Simulation summary

Within PBEsol, Ba2TiTaO6 [P4/mmm] is found to have a density of states N(E) averaged over approximately E_F ± 0.2 eV of 0.211 states/eV per atom, a Voigt–Reuss–Hill shear modulus of 110.5 GPa, a Young's modulus E in the Hill approximation of 276.0 GPa, an elastic modulus C11 of 359.1 GPa, an elastic modulus C12 of 103.2 GPa and an elastic modulus C13 of 98.96 GPa. Within r²SCAN+D3(BJ), RbNaTeCl6 [P312] (-2.4% uniaxial strain along [1-100]) is found to have an average volume per atom of 32.2 A^3/atom. Al5P2Sb3 [R3m] was studied in r²SCAN, where its hole effective mass (harmonic mean over directions) equals 0.257 m₀. InGaSTe [P-3m1] was studied in LDA, where its average volume per atom equals 26.9 A^3/atom. CdHgMn2Te4 [P3m1] (keeping the CdHgZn2Te4 lattice) was studied in SCAN, where its largest on-site spin moment equals 4.444 μB. Ba2Sr2SbBr5 [Immm] was studied in PBEsol, where its mean clamped-ion dielectric constant equals 4.429 and its n_∞ (orientational average) equals 2.105. WNi3 [Pm-3n] was studied in r²SCAN, where its density of states N(E) averaged over approximately E_F ± 0.2 eV equals 0.234 states/eV per atom. Ta2W3IrAl2 [P4mm] was studied in PBEsol, where its formation energy equals -0.11 eV per atom. Within HSE06, BaMgSe2 [Pmmn] is found to have a formation energy of -1.82 eV per atom. YScSb2O8 [I-4m2] was studied in HISS, where its elastic modulus C33 equals 303.2 GPa, its elastic modulus C44 equals 60.01 GPa, its frequency of the highest optical mode at Γ in the computed cell equals 907.6 cm⁻¹, its ν_H equals 0.336, its polycrystalline longitudinal elastic wave velocity v_l equals 6.585 km/s and its v_t (polycrystal) equals 3.277 km/s. Within HSE06+D3(BJ), Zn2SiGeSe6 [R3] (under uniaxial strain of -1.5% in the [0001] direction) (remark: without LO-TO splitting) is found to have a highest phonon wavenumber at q = 0 (without LO–TO splitting) of 382 cm⁻¹. Within optB88-vdW, gamma′-Co3Al is found to have a density of states N(E) averaged over approximately E_F ± 0.4 eV of 1.537 states/eV per atom, a degree of spin polarisation around E_F of -66.56 % and a largest on-site spin moment of 1.299 μB. Within r²SCAN, 9R Cu is found to have an incompressibility of 162 GPa. Measurements on Cu (fcc, Fm-3m) find a bulk modulus of 140 GPa. Within LDA, MgCdTe2 [P-4m2] (-1.5% (001) biaxial strain) is found to have an average volume per atom of 32.1 A^3/atom. AgZnPO4 [I-4] was studied in r²SCAN, where its unit-cell parameter a equals 5.141 Å, its c-axis length equals 7.513 Å, its mass per unit volume equals 4.487 g/cm³, its mean nearest-neighbour (NN) spacing equals 1.720 Å, its smallest first-neighbour distance of zinc equals 1.945 Å and its maximum first-shell bond length around zinc equals 1.945 Å. RbCdClBr2 [P2_1/m] (+1.5% (001) biaxial strain) was studied in LDA, where its strain energy equals 1.335 meV/atom and its average in-plane stress (tensile positive) equals 0.463 GPa. Within PBEsol, LiTlCl2 [Cmcm] is found to have a hole effective mass (harmonic mean over directions) of 1.024 m₀. Within r²SCAN, ZrHfN2 [P-6m2] is found to have a density of states N(E) averaged over approximately E_F ± 0.2 eV of 0.250 states/eV per atom. Be2Mg3Se5 [R3m] was studied in TASK, where its CBM effective mass equals 0.38 m₀. NiCu3Ag2 [P-3m1] (+2% uniaxial deformation along [0001], cell otherwise fixed) was studied in HSE06, where its density of states N(E) averaged over approximately E_F ± 0.2 eV equals 0.328 states/eV per atom, its strain energy equals 3.337 meV/atom and its uniaxial stress σ (positive in tension) equals 3.726 GPa. InGa2Al3Sb6 [P3m1] was studied in optB88-vdW, where its formation energy equals -0.19 eV per atom. Within r²SCAN, Mg2Zn2S3Te [Amm2] (-1.2% uniaxial strain along [010]) is found to have a static dielectric constant κ of 8.2. Mg3Zn2Se2Te3 [R3m] (+3% (10-10) biaxial strain) was studied in r²SCAN, where its strain energy equals 12.33 meV/atom and its average in-plane stress (tensile positive) equals 2.236 GPa. Within optB88-vdW, LaAgTe2 [P2_12_12_1] is found to have a calculated band-gap energy of 1.17 eV. Within r²SCAN, Sc2C [Pnnm] is found to have a density of states N(E) averaged over approximately E_F ± 0.2 eV of 0.711 states/eV per atom. MgPb3Sn2Se6 [P3m1] (shear strain of +5.4% between the [11-20] and [1-100] directions) was studied in HSE06 (remark: doubtful: the cells may differ in a second way, such as a distortion that only some of them made, so their differences needn't come from the stated change), where its calculated E_g (direct) equals 0.447 eV. Within r²SCAN+rVV10, SnSTe [P-3m1] is found to have a lowest optical phonon frequency at Γ (imaginary shown as negative) of 22.25 cm⁻¹. BiSBr [P21/m] was studied in rVV10, where its average volume per atom equals 31.4 A^3/atom. Experimentally, BiSBr (Pnma) has a volume of 26.00 Å³/atom (diffraction). Within r²SCAN, YTiNO2 [I2_12_12_1] is found to have a unit-cell parameter a of 5.460 Å, a unit-cell parameter b of 5.488 Å, a c-axis length of 7.661 Å, a mass per unit volume of 5.289 g/cm³, a mean nearest-neighbour (NN) spacing of 2.031 Å and a mean interatomic distance between yttrium and its 5 nearest neighbouring atoms of 2.334 Å. La3Au3SbAs2H3 [R3] was studied in PBEsol, where its Voigt–Reuss–Hill shear modulus equals 46.49 GPa, its Young's modulus E in the Hill approximation equals 118.1 GPa, its frequency of the highest optical mode at Γ in the computed cell equals 1259 cm⁻¹, its enthalpy of mixing ΔH_mix from the P3m1 end members LaAuAsH and LaAuSbH equals 3.578 meV/atom, its ν_H equals 0.270 and its polycrystalline longitudinal elastic wave velocity v_l equals 3.950 km/s. Co4Si [I4/m] was studied in PBEsol, where its elastic modulus C13 equals 180.7 GPa, its elastic modulus C33 equals 325.8 GPa, its elastic modulus C44 equals 124.6 GPa, its largest on-site spin moment equals 1.087 μB, its ν_H equals 0.340 and its polycrystalline longitudinal elastic wave velocity v_l equals 6.342 km/s. Within r²SCAN, V4WRu [Cmmm] is found to have a density of states N(E) averaged over approximately E_F ± 0.2 eV of 0.483 states/eV per atom.